Computed values

At the HSE06@PBE level, zincblende cadmium telluride (+1.5% (001) biaxial strain, out-of-plane dimension fixed) shows a calculated Eg^dir of 1.321 eV. When unstrained CdTe (F-43m) is measured, the band gap is 1.56 eV (bulk).
According to DFT (r2SCAN), blue gold (AuIn₂) (-3% (001) biaxial strain, out-of-plane dimension fixed) has a ρ(300 K) of 5.8 uOhm cm. When unstrained AuIn2 (Fm-3m) is measured, the resistivity is 8 μΩ cm (295 K, quoted from Jan et al.).
At the optB88-vdW level, InAu₂Sb (indium gold antimonide) in P-6m2 shows a formation energy of -0.11 eV per atom.
At the B3LYP level, Cu2ZnGeS4 in I-42m (on the lattice of Cu2ZnGeSe4) shows a calculated Eg^dir of 1.072 eV. When unstrained Cu2ZnGeS4 (stannite, I-42m) is measured, the band gap is 2.25 eV (300 K, direct).
According to PET-OMAD-S (machine-learned potential), hexagonal potassium antimonide has a V/N of 41.7 Å3/atom. Measurements on it find a volume of 42.02 Å³/atom (diffraction).
According to PET-OMat-S (machine-learned potential), Li2ZnGe in F-43m has a G_VRH of 33.89 GPa, a polycrystalline Young's modulus (Hill) of 83.01 GPa, a C11 of 73.30 GPa, a C12 of 38.74 GPa, a C44 of 53.07 GPa and a Poisson's ratio νH in the Hill approximation of 0.225.
At the DFT (PBE) level, hexagonal titanium diboride shows a formation energy of -1.06 eV per atom. Measurements on TiB2 (P6/mmm) find a formation enthalpy of -76.14 kcal/mol (298 K, direct synthesis calorimetry).
At the DFT (PBE) level, NaNCO in R3m shows a V/N of 14.9 Å3/atom. Experimentally, NaNCO (R3m) has a volume of 13.93 Å³/atom (diffraction).
According to DFT (PBEsol), intermetallic W₂Nb in I4/mmm has a wavenumber of the lowest-lying optical phonon at the Brillouin zone centre (negative if imaginary) of 160.1 cm^-1, a phonon-induced electrical resistivity parallel to the basal plane at 300 K of 3.203 uOhm cm, a phonon-limited electrical resistivity ρc at 300 K of 3.854 uOhm cm, an electron-phonon coupling constant λ of 0.164 and an electron MFP at 300 K of 28.69 nm.
According to DFT-LDA, Heusler NbRu₂Al has a formation energy of -0.63 eV per atom.
According to DFT (r2SCAN), HfWC (hafnium tungsten carbide) in P3m1 has a (ρλ)_avg over directions of 57.40 10⁻¹⁶ Ω m², a basal-plane ρλ of 57.99 10⁻¹⁶ Ω m², a ρλ along the c-axis of 56.27 10⁻¹⁶ Ω m², a Poisson's ratio νH in the Hill approximation of 0.279, a polycrystalline longitudinal sound velocity of 5.339 km s⁻¹ and a S-wave velocity of the polycrystalline material of 2.956 km s⁻¹.
According to r2SCAN+rVV10, zinc telluride in F-43m (+1% (111) biaxial strain, out-of-plane dimension fixed) has a calculated band gap Eg of 1.74 eV. In experiments on unstrained ZnTe (zincblende, F-43m), the band gap is 2.28 eV (300 K).